Calculated properties

TiGeSi (space group C2/c) was studied in DFT (PBEsol), where its density of states within about 0.2 eV of the Fermi level equals 0.360 states/eV per atom. Within rev-vdW-DF2, Hf4S4Te3Se (space group Cm) (remark: doubtful: it includes the strain energy of another functional's geometry) is found to have an energy of mixing from HfSSe and HfSTe in the P21/m structure of 3.491 meV/atom. γ-iron was studied in EAM (force field), where its volume equals 11.7 Å³/atom. As measured, it has a volume of 11.58 Å³/atom (diffraction). Within DFT (PBE), a neutral O interstitial in rutile VO2 (space group P42/mnm) (24-atom cell) is found to have a density of states within about 0.4 eV of the Fermi level of 0.470 states/eV per atom, a spin polarisation near the Fermi level of 84.66 %, a net spin moment of the cell of 7.997 μB and a largest spin moment on one atom of 1.138 μB.